Computed values

compound  symmetry  case  theory  volume [Å³ per atom]  measured
lanthanum yttrium oxide  P3m1, no. 156  +1% biaxial strain in the (0001) plane  PET-MAD-S 1.6 (machine-learned potential)  15.1  -
Hf3WC4  R-3m  -  PBE  11.9  -
Ba2BiTaO6  R-3, no. 148  -  PBE  16.1  -
Co5NiSi3  Amm2, no. 38  -  MACE-MPA-0 (machine-learned potential)  11.2  -
ZrTiGe2  Pmn21  -  PET-OMat-S (machine-learned potential)  17.7  -
Dy3NiAlS7  P63, no. 173  -  PBE  20.2  -
Au6STeCl2  C2, no. 5  -  PBE  23.9  -
hafnium oxide  P42/nmc, no. 137  +2.4% uniaxial strain along [001]  AM05  11.1  unstrained HfO2 (P21/c): volume 11.53 Å³/atom (diffraction)
Na2Mn2Nb4O13  C2/m  -  PBE+U  14.5  -
beta-molybdenum disilicide  -  -  PBEsol  13.3  MoSi2 (I4/mmm): volume 13.42 Å³/atom (diffraction)
titanium  Im-3m, no. 229  -  PBEsol  16.5  volume 17.68 Å³/atom (298 K, diffraction)
ZrSi3C2Ge2  Amm2  -  r2SCAN  16.5  -